## Ga3AlSb4 in Amm2
HISS results
calculated bandgap: 1.32 eV

## Cd2 Hg2 S1 Se3 in Pm, monoclinic
r²SCAN-L results
excess enthalpy over a mechanical mixture of Pm Cd₄SSe₃ and Pm Hg₄SSe₃: 3.789 meV atom⁻¹

## Co1 Ir1 Ru2 Sc2 in C2/m, monoclinic
GGA-PBEsol results
N(E) within ~0.4 eV of EF: 0.990 states/eV per atom
degree of spin polarisation around EF: -11.37 %
G_VRH: 69.02 GPa
E_VRH: 186.2 GPa
Γ-point frequency of the computational cell's topmost phonon branch: 306.5 cm^-1
highest spin magnetic moment among all atomic sites: 0.516 μ_B

## YNbO₄ (yttrium niobate) in P2/c, monoclinic
revTPSS results
calculated Eg (direct): 3.958 eV
measured: YNbO4 (C2/c): optical gap 4.3 eV (luminescence excitation spectrum)

## ordered Cs₀.₇₅K₀.₂₅H in Cmmm, orthorhombic
GGA-PBEsol results
volume per atom: 28.5 Å^3/atom

## Cd3 Hg1 S3 Se1 in P3m1, trigonal
r²SCAN results
E_f: -0.66 eV per atom

## Na4 P2 Zn1 in R-3m, rhombohedral
GGA-PBEsol results
remark: doubtful
⟨ε∞⟩: 5.736
long-wavelength index of refraction (isotropic average): 2.395

## Pb5C2Ge3 in R3m, at 4 GPa
LDA results
N(E) within ~0.2 eV of EF: 0.164 states/eV per atom

## Bi₂S₃ (bismuth sulfide) in R-3m, rhombohedral
HSE06+D3 results
calculated bandgap: 1.45 eV
measured: Bi2S3 (Pnma): band gap 1.3 eV (298 K)

## Ga₂S₃ (gallium(III) sulfide) in R-3, rhombohedral
WC results
volume per atom: 18.9 Å^3/atom
measured: Ga2S3 (Cc): volume 21.34 Å³/atom (294 K, diffraction)

## Al1 B2 Ga1 In2 N6 in P1, triclinic
r²SCAN results
average electron effective mass: 0.35 m_0

## Mo1 Pt4 in I4/m, tetragonal
HSE12 results
N(E) within ~0.2 eV of EF: 0.572 states/eV per atom

## Al1 O6 Ru1 Sr2 in Fm-3m, cubic
WC results
remark: not the ground state
N(E) within ~0.2 eV of EF: 0.285 states/eV per atom
degree of spin polarisation around EF: 14.63 %
highest spin magnetic moment among all atomic sites: 1.224 μ_B

## F6 Hg1 Li2 Mg1 in R3, rhombohedral, under uniaxial strain of +1% in the [0001] direction
GGA-PBEsol results
lowest optical phonon frequency at Γ (imaginary shown as negative): 97.10 cm^-1
⟨ε∞⟩: 2.548
long-wavelength index of refraction (isotropic average): 1.596
double refraction (ne − no): -0.013

## Al1 Co2 Ge2 in P-3m1, trigonal
LDA results
N(E) within ~0.2 eV of EF: 0.351 states/eV per atom

## Ru3 Ta4 in P6/mmm, hexagonal
HSE06 results
remark: doubtful: it includes the strain energy of another functional's geometry
E_f: -0.21 eV per atom

## Cu3Au-type TiPt₃
PBEsol+DMFT results
largest persistent d-electron local moment in the paramagnet: 0.087 μ_B
largest instantaneous d-shell magnetic moment: 1.553 μ_B
quasiparticle mass renormalisation: 1.077

## Hf1 S1 Se1 in P-3m1, trigonal
vdW-DF3-opt2 results
E_f: -1.56 eV per atom

## Ag1 Br4 Cu3 in P-43m, cubic
PET-OMat-S (machine-learned potential) results
compression modulus: 40 GPa

## Pb3 Sn1 Te4 in C2/m, monoclinic
HSE06 results
remark: doubtful
average electron effective mass: 0.14 m_0

## Ga1 Pt2 Sr1 Zn1 in I-4m2, tetragonal
GGA-PBEsol results
E_f: -0.72 eV per atom

## Ag2TlBiCl6 in R3, +2% biaxial strain in the (0001) plane
DD-PBE0 results
calculated Eg (direct): 4.861 eV

## Au2 Pd3 Ti1 in Cmmm, orthorhombic
r²SCAN results
volume per atom: 15.7 Å^3/atom

## CsRbHfCl6 in F-43m
r²SCAN results
E_f: -2.32 eV per atom